{"formula": "As3 Ga1 In4 P2", "sg": "Imm2, #44", "xc": "r²SCAN", "average volume per atom [Å³ per atom]": 26.2}
{"formula": "B3 MgS", "xc": "rSCAN", "average volume per atom [Å³ per atom]": 22.5, "measured": "MgS (Fm-3m): volume = 17.61 Å³/atom (diffraction)"}
{"formula": "Ba4BiTeSBr", "sg": "I-4m2", "xc": "GGA-PBEsol", "average volume per atom [Å³ per atom]": 38.8}
{"formula": "Ga1 In5 S8", "sg": "I-4, #82", "case": "under 6 GPa pressure", "xc": "HSE", "average volume per atom [Å³ per atom]": 19.7}
{"formula": "Au2 Cu3", "sg": "I4/mmm, #139", "case": "under 6 GPa pressure", "xc": "GGA-PBEsol", "average volume per atom [Å³ per atom]": 13.2}
{"formula": "Al1 As2 Ga3 P2", "sg": "P3m1, #156", "case": "+0.8% strain applied along the [1-100] axis", "xc": "optB88-vdW", "average volume per atom [Å³ per atom]": 22.2}
{"formula": "CaCuAl4Ge2", "sg": "R-3m", "xc": "r²SCAN", "average volume per atom [Å³ per atom]": 19.3}
{"formula": "hexagonal CdSe", "case": "-1.5% strain applied along the [11-20] axis", "xc": "DFT-LDA", "average volume per atom [Å³ per atom]": 27.4, "measured": "unstrained CdSe (P63mc): volume = 28.05 Å³/atom (diffraction)"}